First-principles data

| formula | symmetry | case | expt. | method | remark | result |
|---|---|---|---|---|---|---|
| ThAl2 | P6/mmm | - | density = 6.84 g/cm³ (AlB2 type, powder, experimental density) | DFT-r2SCAN | - | ρ 6.75 g cm⁻³; energy of cohesion 4.88 eV atom⁻¹; DOS at the Fermi level 0.15 per eV per atom |
| thenardite-type Cd2SiO4 | - | neutral V(O) defect | - | DFT-r2SCAN | - | M_tot(with vacancy) − M_tot(pristine) 0.00 μB |
| LaYCu6Ga4Rh4O24 | P23, cubic | - | - | DFT-r2SCAN | - | E_form -1.5 eV atom⁻¹ |
| Si2Se3S | Cm, monoclinic | - | - | DFT-HSE06 | - | calculated band gap Eg 2.9 eV |
| Co11Ga | P4/mmm | - | - | DFT-r2SCAN | - | K0 201 GPa |
| RbHf3TiN5 | R3m, rhombohedral | - | - | DFT-r2SCAN | - | area fraction of the dominant facet family in the Wulff shape 58 %; elongation of the equilibrium crystal shape 1; equilibrium morphology sphericity 0.67; formation energy at a particle size of 5 nm -1.557 eV atom⁻¹ |
| SrIr2B2 | Fddd, orthorhombic | neutral V(Sr) defect, Sr-rich limit | - | DFT-r2SCAN | - | E_f 3.4 eV |
| Gd2Sn2O7 | Fd-3m | - | - | DFT-r2SCAN | - | magnetic moment per atom 0.0 Bohr magnetons per atom |
| Cu2WMoO8 | C2/m | - | - | DFT-r2SCAN | - | E_form -1.7 eV atom⁻¹ |
| Zr15WO9N16 | R3, rhombohedral | (0001) surface plane | - | DFT-r2SCAN | may be polar | surface energy per unit area 1.4 J m-2 |
| Li8MgNi | P4mm, tetragonal | (111) surface plane | - | DFT-r2SCAN | - | surface energy per unit area 0.6 J m-2 |
| Pb3VO4(PO4) | R3 | no spin | - | r2SCAN+rVV10 | - | E_form -2.1 eV atom⁻¹ |
| Cd2Be5Te7 | I-4m2, tetragonal | H(i) defect | - | r2SCAN+rVV10, against HSE06's band edges | - | donor energy level below the bottom of the conduction band 1.72 eV; acceptor CTL w.r.t. VBM 0.60 eV; deepest defect transition level, from the nearer of the VBM and CBM 0.60 eV; ΔE_form(H_i, q = +1) at the VBM 1.44 eV |
| Ta7Se2S | C2/m, monoclinic | - | - | r2SCAN+rVV10 | - | volume per atom 18 A^3/atom |
| ScHf7N10 | P1, triclinic | - | - | DFT-r2SCAN | - | ρ 10.39 g cm⁻³; energy of cohesion 7.29 eV atom⁻¹; DOS at the Fermi level 0.073 per eV per atom |
| GaAlO3 | R-3, rhombohedral | (0001) surface plane | - | DFT-r2SCAN | - | surface energy per unit area 1.2 J m-2 |
| luzonite-type Ga3AlAs4 | - | - | - | r2SCAN+rVV10 | - | K0 76 GPa |
| NbOsIrZn | F-43m, cubic | - | - | DFT-r2SCAN | - | K0 267 GPa |
| BiNbO4 | C2/c, monoclinic | - | BiNbO4 (P-1): volume = 13.55 Å³/atom (diffraction) | DFT-r2SCAN | - | volume per atom 13 A^3/atom |
| Ac2TeSe | P63/mmc | - | - | r2SCAN+rVV10 | - | surface energy of the most stable facet and termination 0.75 J m-2 |
| BaSc2Os | P4/nmm, tetragonal | - | - | DFT-r2SCAN | - | ρ 5.06 g cm⁻³; energy of cohesion 4.78 eV atom⁻¹; DOS at the Fermi level 0.56 per eV per atom |
| Y2Pd5Si2 | P4/mmm | (103) surface | - | DFT-r2SCAN | - | WF 4.0 eV |
| Na3Y4CuSe2S6 | Cm, monoclinic | - | - | DFT-r2SCAN | - | E_form -1.9 eV atom⁻¹ |
| PbBi4Si5O18 | Pm, monoclinic | - | - | DFT-r2SCAN | - | volume per atom 15 A^3/atom |
| NaCu3Sn2O6 | C2/m, monoclinic | - | - | DFT-r2SCAN | - | E_form -1.4 eV atom⁻¹ |
| Na2CaCl4 | Pbam, orthorhombic | (010) surface plane | - | DFT-r2SCAN | - | valence band maximum below the vacuum level 7.5 eV |
| Sc3GeSe2 | Immm, orthorhombic | (010) surface plane | - | DFT-r2SCAN | - | surface energy per unit area 0.7 J m-2 |
| YZr5N8 | I-4 | - | - | DFT-r2SCAN | - | calculated band gap Eg 0.0 eV |
| Mg3ZnTe4 | P-43m, cubic | - | - | r2SCAN+rVV10 | - | volume per atom 32 A^3/atom |
| SrO2 | C2/c, monoclinic | - | - | DFT-HSE06 | - | calculated minimum vertical gap between the valence and conduction bands 5.50 eV |
| YScSb2 | R-3m | - | - | r2SCAN+rVV10 | - | volume per atom 27 A^3/atom |
| Mg3Si2S6 | P-31c, trigonal | - | - | DFT-HSE06 | - | magnetic moment per atom 0.0 Bohr magnetons per atom |